Simulation summary

Pd5Cd (No. 10) | r²SCAN | lattice constant a 3.877 Å | unit-cell parameter b 3.988 Å | lattice parameter c 6.326 Å | crystal density 11.49 g cm⁻³ | mean nearest-neighbour distance 2.767 Å | mean interatomic distance between cadmium and its 12 nearest neighbouring atoms 2.810 Å
Al5P2AsSb2 (I-4m2) | HSE06 | lattice constant a 4.096 Å | lattice parameter c 28.91 Å | crystal density 3.528 g cm⁻³ | mean nearest-neighbour distance 2.485 Å
Nb6Cr (No. 12), uniaxial strain ∥ [100]: +1% | r²SCAN | lattice constant a 10.34 Å | unit-cell parameter b 3.228 Å | lattice parameter c 7.256 Å | crystal density 8.448 g cm⁻³ | mean nearest-neighbour distance 2.740 Å | minimum distance from Nb to its nearest neighbors 2.722 Å
VRuPtAu (Pmmm), +1.5% biaxial strain in the (100) plane | r²SCAN (remark: doubtful) | lattice constant a 3.749 Å | unit-cell parameter b 3.927 Å | lattice parameter c 4.107 Å | crystal density 14.94 g cm⁻³ | mean nearest-neighbour distance 2.715 Å | minimum distance from V to its nearest neighbors 2.715 Å
iron diarsenide (FeAs2) (No. 58), under 8 GPa | r²SCAN | lattice constant a 5.188 Å | unit-cell parameter b 5.874 Å | lattice parameter c 2.813 Å | crystal density 7.970 g cm⁻³ | mean nearest-neighbour distance 2.319 Å | minimum distance from Fe to its nearest neighbors 2.319 Å; vs measured: FeAs2 (Pnnm): a = 5.291, b = 5.987, c = 2.88 Å (powder XRD, on the paper's own axes); FeAs2 (Pnnm) at ambient pressure: density = 7.38 g/cm³
Cu2ZrP2 (No. 164), uniaxial strain ∥ [0001]: +3% | r²SCAN | lattice constant a 3.773 Å | lattice parameter c 6.343 Å | crystal density 5.951 g cm⁻³ | mean nearest-neighbour distance 2.377 Å | minimum distance from P to its nearest neighbors 2.297 Å | maximum first-shell P–neighbour separation r_max 2.699 Å
CsK4CuO2Se (No. 123) | r²SCAN | lattice constant a 5.303 Å | lattice parameter c 9.312 Å | crystal density 2.941 g cm⁻³ | mean nearest-neighbour distance 2.508 Å | minimum distance from Cs to its nearest neighbors 2.876 Å | maximum first-shell Cs–neighbour separation r_max 2.876 Å
MgSnF6 (Fm-3m), at 4 GPa | r²SCAN | lattice constant a 7.764 Å | crystal density 3.647 g cm⁻³ | mean nearest-neighbour distance 1.936 Å | minimum distance from Mg to its nearest neighbors 1.934 Å | maximum first-shell Mg–neighbour separation r_max 1.934 Å | change in cell volume -4.271 %
β-beryllium nitride, (0001) biaxial strain, ε = +1.2% | HSE06 | lattice constant a 2.862 Å | lattice parameter c 9.658 Å | crystal density 2.668 g cm⁻³ | mean nearest-neighbour distance 1.688 Å | minimum distance from Be to its nearest neighbors 1.653 Å | maximum first-shell Be–neighbour separation r_max 1.817 Å; vs measured: unstrained Be3N2 (P63/mmc): a = 2.841, c = 9.693 Å (diffraction); unstrained Be3N2 (β, hexagonal, P63/mmc): density = 2.71 g/cm³ (theoretical density)
YPd6Ga (P4/mmm) | r²SCAN | lattice constant a 4.043 Å | lattice parameter c 7.800 Å | crystal density 10.38 g cm⁻³ | mean nearest-neighbour distance 2.747 Å
SnTiO3 (P21/m), +2.4% biaxial strain in the (010) plane | r2SCAN+rVV10 | lattice constant a 6.299 Å | unit-cell parameter b 3.618 Å | lattice parameter c 6.861 Å | crystal density 4.893 g cm⁻³ | mean nearest-neighbour distance 1.888 Å | minimum distance from Sn to its nearest neighbors 2.105 Å
AgNCO (No. 63), (100) biaxial strain, ε = -2% | r2SCAN+D3(BJ) | lattice constant a 3.927 Å | unit-cell parameter b 10.70 Å | lattice parameter c 5.706 Å | crystal density 4.151 g cm⁻³ | mean nearest-neighbour distance 1.433 Å | minimum distance from O to its nearest neighbors 1.230 Å; vs measured: AgNCO (Cmcm): a = 3.88, b = 10.752, c = 5.804 Å (crystal structure redetermination, on the paper's own axes); unstrained AgNCO (orthorhombic, Cmcm): density = 4.107 g/cm³ (single crystal, X-ray density, X-ray diffraction)
TiRh3 (Pm-3m), +1.5% uniaxial strain along [111] | r²SCAN | lattice constant a 3.832 Å | crystal density 10.52 g cm⁻³ | mean nearest-neighbour distance 2.694 Å | minimum distance from Ti to its nearest neighbors 2.694 Å | maximum first-shell Ti–neighbour separation r_max 2.726 Å | strain averaged over the two transverse directions -0.294 %; vs measured: unstrained TiRh3 (AuCu3 type, Pm-3m): a = 3.821 Å; unstrained TiRh3 (Pm-3m): density = 10.51 g/cm³
ScZrNi4Al2 (No. 187) | r²SCAN | lattice constant a 4.061 Å | lattice parameter c 8.074 Å | crystal density 6.118 g cm⁻³ | mean nearest-neighbour distance 2.497 Å
YNiB2 (No. 38), under 4 GPa | r²SCAN | lattice constant a 3.773 Å | unit-cell parameter b 4.761 Å | lattice parameter c 5.898 Å | crystal density 5.305 g cm⁻³ | mean nearest-neighbour distance 1.953 Å | minimum distance from Y to its nearest neighbors 2.693 Å
Mg3Hg2Te5 (No. 160) | HSE06 | lattice constant a 4.610 Å | lattice parameter c 56.06 Å | crystal density 5.370 g cm⁻³ | mean nearest-neighbour distance 2.809 Å | minimum distance from Hg to its nearest neighbors 2.832 Å | maximum first-shell Hg–neighbour separation r_max 2.844 Å
Sc2Te (I4/mmm), -1.5% biaxial strain in the (001) plane | r²SCAN | lattice constant a 4.049 Å | lattice parameter c 16.27 Å | crystal density 5.419 g cm⁻³ | mean nearest-neighbour distance 2.916 Å | minimum distance from Sc to its nearest neighbors 2.863 Å | maximum first-shell Sc–neighbour separation r_max 3.016 Å
Ba2CdWO6 (No. 87) | HSE06 | lattice constant a 5.887 Å | lattice parameter c 8.398 Å | crystal density 7.610 g cm⁻³ | mean nearest-neighbour distance 2.127 Å | minimum distance from Cd to its nearest neighbors 2.278 Å | maximum first-shell Cd–neighbour separation r_max 2.284 Å
Mo2Ge (P-31m) | r²SCAN | lattice constant a 5.799 Å | lattice parameter c 5.739 Å | crystal density 7.883 g cm⁻³ | mean nearest-neighbour distance 2.403 Å | mean interatomic distance between germanium and its 6 nearest neighbouring atoms 2.557 Å
Cd2Zn3S5 (No. 160) | r²SCAN | lattice constant a 3.929 Å | lattice parameter c 48.89 Å | crystal density 4.430 g cm⁻³ | mean nearest-neighbour distance 2.385 Å
AgCoS2 (No. 166) | r²SCAN | lattice constant a 3.349 Å | lattice parameter c 21.20 Å | crystal density 5.586 g cm⁻³ | mean nearest-neighbour distance 2.283 Å | mean interatomic distance between sulfur and its 4 nearest neighbouring atoms 2.283 Å
BeAl2SiN4 (No. 121) | r²SCAN | lattice constant a 4.220 Å | lattice parameter c 8.446 Å | crystal density 3.247 g cm⁻³ | mean nearest-neighbour distance 1.793 Å
C4F12P2 (P-1), at 1.5 GPa | r2SCAN+D3(BJ) (remark: doubtful) | lattice constant a 4.849 Å | unit-cell parameter b 6.480 Å | lattice parameter c 7.774 Å | change in cell volume -9.721 %; vs measured: C4F12P2 (P-1): a = 5.297, b = 6.816, c = 8.028 Å (173 K, X-ray structure determination, on the paper's own axes)
PtTa2S4Se2 (C2/m) | r2SCAN+D3(BJ) | lattice constant a 12.18 Å | unit-cell parameter b 3.305 Å | lattice parameter c 9.962 Å | crystal density 7.698 g cm⁻³ | mean nearest-neighbour distance 2.423 Å | conventional unit cell angle β 114.9 degrees